Calculations on TaIrSi in No. 216 with r²SCANh yield a volume of 17.2 Å³ per atom. Experiment gives TaIrSi (Pnma) a volume of 14.64 Å³/atom (diffraction).
With r2SCAN, we obtain for the CaIrIn₄ (111) surface in No. 51 a work function of 3.75 eV.
With HSEsol, we obtain for Mg24HgZn7O32 in P-42m a magnetic moment of 0.00 μB per atom.
Calculations on orthorhombic germanium selenide with an optimally tuned hybrid (PBE-based, with a spin-orbit correction) yield a calculated excess of the least direct gap over the band gap, by the optimally tuned hybrid of 0.36 eV.
Calculations on Ta₂W₂Co₂PbSn in No. 139 with r2SCAN yield a formation energy of -0.01 eV per atom.
With r2SCAN, we obtain for Lu₃HfV₄O₁₂ in No. 6 a density of 8.43 g/cm³, a cohesive energy of 6.83 eV/atom and a states at Fermi level of 0.17 per eV per atom.
Calculations on AuInO2 in R-3m with r²SCAN+rVV10 yield a formation energy of -1.20 eV per atom.
With r²SCANh, we obtain for BaCeTiN3 in P21/c a calculated least direct gap of 1.42 eV, a calculated band gap with spin-orbit coupling of 1.32 eV, a density of 5.84 g/cm³ and an energy above competing phases of -25 meV/atom.
Calculations on MoAl₃ in No. 71 (nonmagnetic calculation) with r2SCAN yield a formation energy of -0.29 eV per atom.
Calculations on YAlB₂O₆ in No. 15 with r²SCAN+U ΔSCF, scaled to measurement yield an estimated energy of Ce³⁺'s lowest 4f-5d absorption of 3.83 eV.
With r2SCAN, we obtain for Rh₂In₃Sb in No. 42 a density of 9.37 g/cm³, an energy above competing phases of 57 meV/atom, a cohesive energy of 3.84 eV/atom and a states at Fermi level of 0.39 per eV per atom.
Calculations on the Pt₅Sn₂ (112) surface in No. 123 with r2SCAN yield a work function of 5.09 eV.
Calculations on Y2CuAl in Amm2 with r2SCAN yield a volume of 23.4 Å³ per atom.
Calculations on RbTaN2 in P4/nmm with r²SCAN+rVV10 yield a calculated least direct gap of 0.38 eV. As measured, RbTaN2 (Pbca) has a band gap of 2.5 eV (powder, diffuse reflectance).
With r2SCAN, we obtain for the Zn₁₅PdTe₁₅ (110) surface in No. 25 a surface energy of 0.59 J/m².
With r²SCAN+rVV10, we obtain for Ac₄TeSeS₄ in No. 51 a shear modulus of 18 GPa and a Young's modulus of 50 GPa.
Calculations on Ni₇Pt₄Te in No. 139 with r2SCAN (remark: the magnetic order is undecided) yield a largest atomic moment of 0.99 μB, a magnetisation of 0.45 T, a size of the spin polarisation at Fermi level of 61 % and a lead of parallel spins over the best other order of 0.0 meV per magnetic atom.
With the study of a defect (r²SCAN+rVV10, against HSE06's band edges, with one trapped carrier's self-interaction removed), we obtain for an interstitial H atom (Hᵢ) in NaLi₂As in No. 225 a defect's formation energy in mid-gap, under the growth that favours it of 1.86 eV.
With r²SCAN+rVV10, we obtain for AlSe in P-62c a barrier to sliding of 0.29 meV/Å² and a barrier to sliding, at the harder gap if there are two of 0.29 meV/Å².
Calculations on Ta3NbO4(AsO4)4 in P4 with r2SCAN yield a bulk modulus of 72 GPa.
With r2SCAN, we obtain for TaNiTe₂ in No. 53 a volume of 23.7 Å³ per atom.
With r²SCAN+rVV10, we obtain for La₅Ni₂PtGa₂Si₃BrF in No. 164 a formation energy of -1.31 eV per atom.
Calculations on Lu₃Zr₂N₂ in No. 164 with r2SCAN yield a volume of 18.6 Å³ per atom.
Calculations on HfP₂S₆ in No. 146 with r²SCAN+rVV10 yield a shear modulus of 15 GPa and a Young's modulus of 37 GPa.
Calculations on OsSiTe in No. 31 with r²SCAN+rVV10 yield a density of 10.26 g/cm³, an energy above competing phases of 226 meV/atom and a cohesive energy of 5.40 eV/atom.
Calculations on Ta₂N (ditantalum nitride) in No. 162 with r²SCAN, harmonic yield a lowest optical phonon at Γ (negative if imaginary) by r2SCAN of 114 cm⁻¹, a highest phonon at Γ without the LO shift by r2SCAN of 618 cm⁻¹, a lowest phonon among the waves that double the cell (negative if imaginary) by r2SCAN of 61 cm⁻¹, a most imaginary phonon (negative, or 0 if there is none) by r2SCAN of 0 cm⁻¹, a top of the phonon spectrum by r2SCAN of 631 cm⁻¹ and a mean phonon frequency by r2SCAN of 296 cm⁻¹.
Calculations on CsTiCl₃ (cesium titanium trichloride) in No. 221 with r²SCAN+U yield a volume of 27.5 Å³ per atom.
Calculations on Zn2VO4 in Imma with r²SCAN+U yield a magnetic moment of 0.00 μB per atom.
With r2SCAN, we obtain for MgAl₂Si₁₀O₂₄ in No. 1 a formation energy of -2.98 eV per atom.
With r2SCAN, we obtain for the Mg₂PtGa (101̄0) surface in No. 194 a work function of 3.80 eV.
With r²SCAN+rVV10, we obtain for Hf₂CI₂ in No. 165 an exfoliation energy of 17.9 meV/Å².
Calculations on TlPa₃O₈ in No. 166 with HSE06 yield a calculated band gap of 3.30 eV.